Calculated properties

RuPtAgAl in F-43m
functional: PET-OMat-S (machine-learned potential)
polycrystalline longitudinal elastic wave velocity vl: 4.466 km/s
transverse acoustic velocity vT in polycrystalline form: 1.941 km/s
Debye temperature ΘD from the average sound velocity: 263.7 K

ordered Ba0.5Ca0.5SnO3 in #123
functional: rigid-ion Morse (force field)
remark: without LO-TO splitting
ω_max(Γ): 790 cm⁻¹

zinc-blende ZnS in #216, +0.75% shear deformation between [001] and [110]
functional: DFT (PBEsol)
average nearest-neighbor distance: 2.318 angstrom
d_min(S–first shell): 2.318 angstrom
largest S–ligand distance in the first coordination shell: 2.323 angstrom

S3 Sb2, two-dimensional (2D) nanosheet, in-plane εxx = εyy = +2.4%
functional: HSE06@PBE
electron affinity (EA): 4.44 eV

Hf1 Mo1 Si6 Ta1 in #3, biaxial ε∥ = +2.4%, (100) plane
functional: DFT (PBEsol)
average DOS within approximately ±0.2 eV of the Fermi level: 0.313 states/eV per atom
half-trace of the in-plane stress tensor (compression negative): 9.846 GPa

Mo1 O6 S1 in #123
functional: MACE-MPA-0 (machine-learned potential)
B0: 186 GPa

Hf1 Mg1 Zr2 in #25, under 4 GPa pressure
functional: PET-MAD-S 1.6 (machine-learned potential)
cell volume per atom: 21.3 Å^3/atom

Ge3 Pd1 Pt3 Si1 in #6, biaxial ε∥ = -1.5%, (001) plane
functional: DFT (r2SCAN)
largest Ge–ligand distance in the first coordination shell: 2.959 angstrom
lattice strain Δd/d0 of the (001) planes: 1.713 %

Ge2 Ni1 in #64, (001) in-plane biaxial strain of +2%, no out-of-plane cell relaxation
functional: DFT (r2SCAN)
average DOS within approximately ±0.4 eV of the Fermi level: 0.371 states/eV per atom
half-trace of the in-plane stress tensor (compression negative): 5.327 GPa

ordered PbSn0.5Ge0.5S2, two-dimensional (2D) nanosheet
functional: DFT (LDA)
remark: doubtful
electron affinity (EA): 2.97 eV

Hf2 O8 Si1 Ti1 in #119, +2.4% shear deformation between [110] and [001]
functional: hybrid DFT (HSE06)
computed minimum direct energy gap: 5.545 eV

Al1 Nb1 O4 in #13
functional: SevenNet-l3i5 (machine-learned potential)
minimum optical phonon frequency ω_min at the Γ point (imaginary modes negative): 133.7 cm⁻¹

WO3 in Pm-3m
functional: HSE06@PBE
computed band-gap energy: 2.17 eV
expt.: WO3 (P21/c): band gap 2.7 eV

Er1 P1 in #225
functional: WC
remark: not the ground state
largest atomic spin magnetic moment: 2.671 μB
expt.: ordered moment 5.7 μB (for Er)

N11 Na3 V6 in #100, uniaxial [100] strain of -1%
functional: PBE0
computed minimum direct energy gap: 2.795 eV

Cu1 O1, two-dimensional (2D) nanosheet, with the lattice vectors of SnO
functional: DFT (PBEsol)
average nearest-neighbor distance: 1.911 angstrom
mean bond length between the Cu site and its 4 nearest neighbours: 1.911 angstrom

Ni1 Pt1 Si2 in #9
functional: DFT (r2SCAN)
remark: doubtful: it includes the strain energy of another functional's geometry
E_form: -0.58 eV atom⁻¹

Ni1 Se1 in #131
functional: PET-OMat-S (machine-learned potential)
cell volume per atom: 18.8 Å^3/atom
expt.: Ni1 Se1 (P63/mmc): volume 15.51 Å³/atom (diffraction)

graphite (C) in #194, biaxial ε∥ = +3%, (0001) plane
functional: GFN1-xTB (tight binding)
remark: without LO-TO splitting
ω_max(Γ): 1249 cm⁻¹
expt.: unstrained C (graphite, P63/mmc): highest zone-centre phonon 1588 cm⁻¹ (E1u infrared-active mode, infrared spectroscopy)

ordered Na0.5Li0.5MnTe2 in #6
functional: MACE-MPA-0 (machine-learned potential)
minimum optical phonon frequency ω_min at the Γ point (imaginary modes negative): -27.29 cm⁻¹

ordered Mo0.25W0.75S2 in #160, (0001) in-plane biaxial strain of -2.25%, no out-of-plane cell relaxation
functional: PBE+D3(BJ)
average nearest-neighbor distance: 2.390 angstrom
d_min(S–first shell): 2.388 angstrom
largest S–ligand distance in the first coordination shell: 2.395 angstrom

GeSb2STe3, sheet, +3% uniaxial strain in its plane, at right angles to a shortest lattice vector
functional: GLLB-SC
computed band-gap energy: 0.60 eV

Se4 V1 Zr1, two-dimensional (2D) nanosheet, in-plane εxx = εyy = +2.4%
functional: DFT (PBE)
average DOS within approximately ±0.2 eV of the Fermi level: 0.571 states/eV per atom
spin polarization near the Fermi level: 86.31 %
largest atomic spin magnetic moment: 1.245 μB
strain energy Es: 9.080 meV atom⁻¹
mean normal membrane stress (tension positive): 1.577 N/m

NbWS4 in P-3m1
functional: rev-vdW-DF2
cell volume per atom: 18.6 Å^3/atom

Al5 B1 N6 in #156
functional: HSEsol
computed minimum direct energy gap: 5.465 eV

Cd1 Mn1 Te2 in #122
functional: DFT (PBE)
remark: not the ground state
D_calc: 5.168 g/cm³
average nearest-neighbor distance: 2.774 angstrom
unit cell dimension a: 6.471 angstrom
unit-cell edge length c: 12.97 angstrom
minimum distance from Cd to any other atom: 2.869 angstrom

La1 Mn1 P1 in #194
functional: DFT (PBE)
largest atomic spin magnetic moment: 3.040 μB

Ga1 N3 Sc2 in #12
functional: DFT (PBE)
unit cell dimension a: 16.18 angstrom
unit-cell edge length b: 3.142 angstrom
unit-cell edge length c: 5.456 angstrom
D_calc: 5.076 g/cm³
average nearest-neighbor distance: 2.189 angstrom
cell angle beta (conventional cell): 108.0 deg

ordered PbS0.5Se0.5 in #166
functional: DFT (PBE)
cell volume per atom: 28.4 Å^3/atom

Ba3 Hf1 O9 Zr2 in #65
functional: SevenNet-l3i5 (machine-learned potential)
E_form: -3.28 eV atom⁻¹

ordered HfS0.5Se0.5Te in #8
functional: PBE+D3(BJ)
unit cell dimension a: 26.32 angstrom
unit-cell edge length b: 3.761 angstrom
unit-cell edge length c: 6.524 angstrom
D_calc: 7.634 g/cm³
average nearest-neighbor distance: 2.670 angstrom
cell angle beta (conventional cell): 103.0 deg

As2 Cu2 O7 in #5, biaxial ε∥ = +2%, (100) plane
functional: DFT (PBE)
remark: not the ground state; doubtful
strain energy Es: 3.927 meV atom⁻¹